{"formula": "Cs₂CrF₆", "sg": "Fm3̄m", "xc": "DFT-PBEsol", "largest spin moment on one atom [μB]": 1.688}
{"formula": "MnCr₂GeS₆", "sg": "R3", "xc": "DFT-r2SCAN", "largest spin moment on one atom [μB]": 4.340}
{"formula": "elpasolite Rb₂NaCuF₆", "xc": "DFT-r2SCAN", "largest spin moment on one atom [μB]": 1.156}
{"formula": "CaMnF₆", "sg": "C2/m", "xc": "DFT-r2SCAN", "largest spin moment on one atom [μB]": 2.562}
{"formula": "UNI", "sg": "P4/nmm", "xc": "DFT-r2SCAN", "largest spin moment on one atom [μB]": 1.964}
{"formula": "Ca₃MnNiO₆", "sg": "R3̄c", "experimental value": "ordered moment 2.2 μB (for Mn, neutron powder diffraction)", "xc": "r²SCAN+rVV10", "remark": "not the ground state", "largest spin moment on one atom [μB]": 2.571}
{"formula": "Na₃CrO₄", "sg": "I4̄2m", "xc": "DFT-r2SCAN", "largest spin moment on one atom [μB]": 0.825}
{"formula": "CrSeI", "sg": "P2₁/m", "case": "2D sheet, 2 monolayers", "xc": "rVV10", "largest spin moment on one atom [μB]": 2.968}
{"formula": "(112̄0)-oriented BaCo₂F₆ surface", "sg": "P3̄1m", "case": "slab thickness = 8.0 Å", "xc": "HISS", "largest spin moment on one atom [μB]": 2.745}
{"formula": "Sr4RuMnO8", "sg": "Cmmm", "xc": "sX-LDA", "remark": "not the ground state", "largest spin moment on one atom [μB]": 3.933}
{"formula": "LiCuRuBr6", "sg": "R3", "xc": "DFT (LDA)", "largest spin moment on one atom [μB]": 0.840, "energy of mixing from Li2RuBr6 and Cu2RuBr6 in the R-3 structure [meV/atom]": -13.20}
{"formula": "AgCuO₂", "sg": "P6₃/mmc", "case": "neutral interstitial H (Hᵢ), cell size N_atoms = 32", "xc": "DFT-r2SCAN", "largest spin moment on one atom [μB]": 0.984}
{"formula": "MnHfAs₂O₈", "sg": "I4̄m2", "xc": "r²SCAN+rVV10", "remark": "not the ground state", "largest spin moment on one atom [μB]": 4.423}
{"formula": "V₂CdBr₆", "sg": "C2/m", "case": "2D sheet, 2 monolayers", "xc": "rVV10", "remark": "not the ground state", "largest spin moment on one atom [μB]": 2.657}
{"formula": "(311)-oriented L12 CrPt₃ surface", "sg": "Pm3̄m", "case": "slab thickness = 3.5 Å", "xc": "DFT-PBEsol", "remark": "doubtful: the result may have an error that comes from the set-up or the analysis", "largest spin moment on one atom [μB]": 3.071}
{"formula": "Yb₂MnSe₄", "sg": "I4₁/amd", "case": "Mn-site Bi (Bi_Mn), 1 in every 4 substituted", "xc": "DFT-PBEsol", "largest spin moment on one atom [μB]": 3.840}